First-principles data

An In substitutional on Al in ordered Ga0.5Al0.5P0.5As0.5 (space group Pmm2, orthorhombic) (on 1 of 8 sublattice sites) was studied in GGA-PBEsol, where its ΔE_sub equals 0.71 eV.

Within HSE06@PBE, the (001) surface of galena (PbS) (space group Fm-3m) (11.8 Å film) is found to have a computed E_g (direct) of 1.921 eV. In experiments on bulk PbS (rocksalt, Fm-3m), the smallest direct gap is 0.41 eV (300 K, direct).

half-Heusler NiTiSi was studied in GGA-PBE, where its conduction-band effective mass equals 0.89 m_e.

A neutral interstitial F atom in monoclinic HfO2 (space group P21/c, monoclinic) (24-atom cell, μ_i = μ_i(pure element)) was studied in SevenNet-0+D3(BJ) (machine-learned potential), where its energy of formation equals -0.26 eV.

Within DFT-LDA, ZnGeSn2O6 (space group R3, rhombohedral) is found to have a direction-averaged hole mass m_h (harmonic mean) of 1.769 m_e.

Within PET-MAD-S 1.6 (machine-learned potential), TiHf2C3 (space group Cmmm, orthorhombic) is found to have a V/N of 11.8 A^3/atom.

A neutral N-site vacancy (next to 4 Sn) in ordered Ge0.5Sn2.5N4 (space group F-43m, cubic) (28-atom cell, μ_i = μ_i(pure element)) was studied in SevenNet-0 (machine-learned potential), where its energy of formation equals 0.92 eV.

Within DFT-LDA, a Ba substitutional on Y in In2ScYN4 (space group R3m, rhombohedral) (on 1 of 4 sublattice sites) (remark: doubtful: the moment doesn't fit the electron count, so bands are partly filled on this k-mesh) is found to have a total spin magnetic moment of the cell of 0.829 μB and a maximum site-projected spin moment of 0.099 μB.

A Ge substitutional on Ga (site 3 of 6) in Ga3AsSb2 (space group Pm, monoclinic) (on 1 of 12 sublattice sites) was studied in GGA-PBE, where its computed energy gap between occupied and unoccupied states equals 0.000 eV.

Within GGA-PBEsol, the (110) surface of TiNbRu2 (space group P4/mmm) (8.6 Å film) is found to have an E_surf of 2.54 J/m^2.

ordered SnS0.5Se0.5 (space group Pmn21, orthorhombic) was studied in r²SCAN, where its computed E_g (direct) equals 1.007 eV.

InGe2NbO8 (space group I-4m2, tetragonal) was studied in SevenNet-l3i5+D3(BJ) (machine-learned potential), where its elastic stiffness coefficient c44 equals 56.56 GPa, its highest phonon frequency at q = 0 for the cell used in the calculation equals 869.2 1/cm, its ν_H equals 0.339, its polycrystalline longitudinal sound velocity equals 7.063 km s⁻¹, its transverse wave speed c_T in a polycrystalline solid equals 3.486 km s⁻¹ and its Debye temperature Θ_D from the average sound velocity equals 512.9 K.

Within rev-vdW-DF2, the (110) zinc-blende GaSb surface (space group F-43m, cubic) (slab thickness = 10.8 Å) is found to have an E_surf of 0.60 J/m^2.

2H-CuScO2 was studied in rigid-ion Morse (force field), where its V/N equals 12.7 A^3/atom. When it is measured, the volume is 12.78 Å³/atom (11 K, diffraction).

Within PW91, the (11-20) GaSe surface (space group P63/mmc, hexagonal) (slab thickness = 13.4 Å) is found to have a workfunction of 4.88 eV. When GaSe (P-6m2) is measured, the work function is 5.2 eV (ultraviolet photoemission in ultrahigh vacuum).

The (110) surface of PbGe (space group F-43m) (9.1 Å film) was studied in WC (remark: doubtful: it includes the strain energy of another functional's geometry), where its E_surf equals 0.58 J/m^2.